Computed values

## ScTi2BiO6 (R3)
SevenNet-0 (machine-learned potential) results
remark: doubtful: it relaxed to a cell whose proportions differ from the given one's by over 8%; without LO-TO splitting
maximum zone-center phonon frequency (no LO-TO splitting): 464 cm^-1

## Y3FeB7 (Cmcm)
GGA-PBEsol results
crystallographic density D_x: 5.434 g/cm3
average nearest-neighbor distance: 2.037 Å
unit cell dimension a: 3.379 Å
b: 15.59 Å
unit-cell edge length c: 9.238 Å
average of the 10 shortest interatomic distances from the Fe site: 2.248 Å
lab value: a = 3.423, b = 15.859, c = 9.396 Å (diffraction, on the paper's own axes)